## NdB6 in Pm-3m
vdW-DF3-opt2 results
a-axis length: 4.118 Å
observed: a = 4.11 Å (CaB6 type (D21))

## CaC2-type LuC2
optB86b-vdW results
a-axis length: 3.541 Å
c: 6.029 Å
observed: a = 3.563, c = 5.964 Å (CaC2 type, 297 K, neutron diffraction)

## NaAsS2 in P21/c
r2SCANh results
calculated minimum direct energy gap: 2.06 eV
observed: band gap 2.23 eV

## SrMg3SiN4 in I41/a
MS2 results
volume: 12.4 Å3/atom
observed: volume 12.40 Å³/atom (293 K, diffraction)

## spinel ZnFe2O4 in Fd-3m
PBE+D3 results
ΔE_f: -1.27 eV per atom
observed: formation enthalpy -1179 kJ/mol, or -1.7457 eV/atom (298 K)

## Zn2P2S6 in C2/m
HSE06 results
a-axis length: 5.981 Å
unit cell dimension b: 10.361 Å
c: 7.563 Å
unit-cell angle β: 105.43 degrees
observed: a = 5.98, b = 10.347, c = 6.806 Å (295 K, powder XRD, on the paper's own axes)

## K2Hg(CN)4 in Fd-3m
r2SCANh results
calculated minimum direct energy gap: 7.31 eV

## lanthanum ruthenium phosphide (LaRu4P12) in Im-3
RPBE results
volume: 15.9 Å3/atom